{"formula": "MgRh3B", "sg": "P6_3/mmc, No. 194", "xc": "GGA-PBEsol", "electronic DOS in a window of about ±0.2 eV centered on the Fermi energy [states/eV per atom]": 0.797, "G_Hill [GPa]": 65.88, "isotropic Young's modulus in the Voigt–Reuss–Hill (VRH) scheme [GPa]": 176.8, "C11 [GPa]": 317.1, "C12 [GPa]": 156.8, "C13 [GPa]": 127.4}
{"formula": "Eu2GaAl", "sg": "R3m, No. 160", "xc": "HISS", "magnetic moment per atom [μ_B/atom]": 3.8}
{"formula": "In3GaN2As2", "sg": "Cm, No. 8", "xc": "HSE12s", "average volume per atom [Å^3/atom]": 20}
{"formula": "La2RuCuC", "sg": "P4/mmm, No. 123", "xc": "HSE", "remark": "without LO-TO splitting", "top zone-centre optical mode [1/cm]": 674}
{"formula": "TiNb2", "sg": "Cmmm, No. 65", "xc": "r²SCAN", "calculated band gap [eV]": 0.0}
{"formula": "Cd2Zn4S2TeSe3", "sg": "C2", "xc": "SevenNet-l3i5+D3(BJ) (machine-learned potential)", "compression modulus [GPa]": 59}
{"formula": "CsGaTe2", "sg": "P42/m", "xc": "HSE", "calculated minimum vertical band gap [eV]": 2.344, "direction-averaged hole mass mh (harmonic mean) [m_0]": 1.748}
{"formula": "ThCr2Si2-type LaCo2P2", "sg": "I4/mmm", "case": "at 6 GPa", "xc": "optB88-vdW", "electronic DOS in a window of about ±0.2 eV centered on the Fermi energy [states/eV per atom]": 0.705, "spin polarisation near the Fermi level [%]": 32.82, "largest local magnetic moment (spin contribution) [Bohr magnetons]": 0.488, "experiment": "LaCo2P2 (I4/mmm) at ambient pressure: ordered moment = 0.46 μB (single crystal, for Co, 2 K, spontaneous magnetisation per Co)"}
{"formula": "Ti6PdSb", "sg": "Pm-3", "xc": "rSCAN", "average volume per atom [Å^3/atom]": 17}
{"formula": "Li2RhSb", "sg": "F-43m, No. 216", "xc": "GGA-PBEsol", "formation energy from the elements [eV atom⁻¹]": -0.6}
{"formula": "BeLiVO4", "sg": "I-4, No. 82", "case": "+2.25% biaxial strain in the (100) plane", "xc": "r²SCAN+D3(BJ)-ATM", "average high-frequency dielectric constant": 3.306, "isotropically averaged refractive index n(λ → ∞)": 1.818}
{"formula": "GeSi2C2Sn", "sg": "P3m1, No. 156", "case": "+5.4% shear strain between [1-100] and [11-20]", "xc": "HSE12s", "electronic DOS in a window of about ±0.2 eV centered on the Fermi energy [states/eV per atom]": 0.098}